First-principles data

TaSiO4 [No. 1] by r²SCAN => volume 14.3 A^3/atom
AgZrNS [No. 59] by r²SCAN => volume 16.8 A^3/atom
MnGa3O6 [No. 12] by r2SCAN+U => volume 10.3 A^3/atom
Sc2WTe5 [No. 1] by r2SCAN+rVV10 => volume 28.4 A^3/atom
Au2VSb [No. 139] by r2SCAN+rVV10 => volume 19.1 A^3/atom
Ta2Ni3CuAl2 [Pn-3m] by r²SCAN => volume 13.2 A^3/atom
Li4O [No. 11] by r²SCAN => volume 13.7 A^3/atom
NaBaZnInO4 [No. 82] by r2SCANh => volume 15.4 A^3/atom
Si8C7ONH [No. 160] by r²SCAN => volume 10.5 A^3/atom
Sn2SiO6 [P21/c] by r2SCAN+rVV10 => volume 11.4 A^3/atom
Zr2WN4 [No. 194] by r²SCAN => volume 12.4 A^3/atom
LiZnIn3Bi4 [No. 160] by r2SCAN+rVV10 => volume 32.4 A^3/atom
MnGa [No. 141] by r²SCAN => volume 14.1 A^3/atom
Ba2MnF7 [C2/c] by r2SCAN+U => volume 15.8 A^3/atom
LaZnSiSb [No. 63] by r2SCAN+rVV10 => volume 26.7 A^3/atom
Nd2Zr3N3 [P4/mmm] by r²SCAN => volume 18.1 A^3/atom
Ba3Mo2As4 [C2/c] by r²SCAN => volume 30.1 A^3/atom
Sr2Ta2O5(SO4)2 [No. 64] by r²SCAN => volume 14.6 A^3/atom
In4B [No. 10] by r²SCAN => volume 23.0 A^3/atom
BaNiTiO4 [No. 139] by r2SCAN+U => volume 12.0 A^3/atom
SnGe2O5 [No. 2] by r2SCAN+rVV10 => volume 12.2 A^3/atom
Ta2VN5 [No. 2] by r²SCAN => volume 12.3 A^3/atom
Ag4MnO3S [No. 1] by r2SCAN+rVV10 => volume 14.8 A^3/atom
Ag2InGe [No. 11], no spin by r²SCAN => volume 20.8 A^3/atom
PtSnO [No. 2] by r2SCAN+rVV10 => volume 15.1 A^3/atom
Li6Ca14P6SI14 [No. 147] by r²SCAN => volume 29.3 A^3/atom
ordered Ga1.5Al0.5O3 [No. 5] by r²SCAN => volume 10.2 A^3/atom
TlCu3Ti2Te5 [No. 63] by r²SCAN => volume 24.5 A^3/atom
Sr3LaScN4 [No. 2] by r2SCAN+rVV10 => volume 19.2 A^3/atom
SrMo2O5 [No. 12] by r²SCAN => volume 12.0 A^3/atom
HfO2 [No. 162] by r²SCAN => volume 12.3 A^3/atom [experiment: HfO2 (P21/c): volume = 11.53 Å³/atom (diffraction)]
Ta2Te5 [No. 12] by r2SCAN+rVV10 => volume 27.2 A^3/atom